How well do first-principles methods describe Mg5Pd10Si16 (F-43m)?

### Volume
| source | value | notes |
|---|---|---|
| r2SCAN | 16.05 Å³/atom | calculated |
| measured | 16.09 Å³/atom | diffraction |